{"formula": "Eu3HF5", "sg": "Amm2", "xc": "r2SCAN", "average volume per atom [Å^3/atom]": 14.6}
{"formula": "UIrO6", "sg": "R-3", "xc": "r2SCAN", "average volume per atom [Å^3/atom]": 14.4}
{"formula": "YBeB", "sg": "P63/mmc", "xc": "r2SCAN", "average volume per atom [Å^3/atom]": 14.3}
{"formula": "Ta8PdSe", "sg": "P4/nmm", "xc": "r2SCAN+rVV10", "average volume per atom [Å^3/atom]": 17.9}
{"formula": "trigonal cesium antimony chloride", "sg": "P-3m1", "xc": "r2SCAN+rVV10", "average volume per atom [Å^3/atom]": 32.1, "experiment": "Cs3Sb2Cl9 (P321): volume 33.68 Å³/atom (diffraction)"}
{"formula": "Ac2CoTiO6", "sg": "Fm-3m", "xc": "r2SCAN+U", "average volume per atom [Å^3/atom]": 12.7}
{"formula": "Zr2Cu", "sg": "I4/mcm", "case": "without spin polarization", "xc": "r2SCAN", "average volume per atom [Å^3/atom]": 19.0, "experiment": "Zr2Cu (I4/mmm): volume 19.33 Å³/atom (diffraction)"}
{"formula": "MnFeRhP", "sg": "I-4", "xc": "r2SCAN", "average volume per atom [Å^3/atom]": 12.9}